DFT results

formula & space group & system & theory & result & experiment \\
\hline
CdSiAs₂ & - & (112̄0) surface slab, about 8 Å thick (on the ordered crystal's own axes), with Bi for the outermost As & PW91 & electron affinity 4.07 eV & - \\
SnSi2Ge3 & Pmn21 & - & DFT (PBE) & energy of formation 0.05 eV per atom & - \\
CdIn₄As₄S & #160 & - & DFT (PBE) & volume 29.0 Å³ per atom & - \\
C & - & substitutional As in a sheet, 1 in 54 & r2SCAN+D3(BJ) & calculated gap between filled and empty levels 0.000 eV & - \\
gallium aluminum arsenide Ga₃Al₂As₅ & #8 & - & DFT (PBEsol) & shortest distance between two atoms 2.459 Å & - \\
B₂NP & #156 & P-site Ge, 1 in 9 & DFT (PBE) & calculated gap between filled and empty levels 0.000 eV & - \\
B2 RuAl & Pm-3m & (110) surface, 10.5 Å film & DFT (PBEsol) & mean distance to the nearest neighbour 2.564 Å; distance between the film's outermost nuclei 8.380 Å; shortest distance between two atoms 2.556 Å & - \\
L12 TiPt₃(111) slab & #221 & 6.8 Å film & DFT (PBEsol) & work function 5.28 eV & work function 5.02 eV (single crystal, (111) face, ultraviolet photoelectron spectroscopy) \\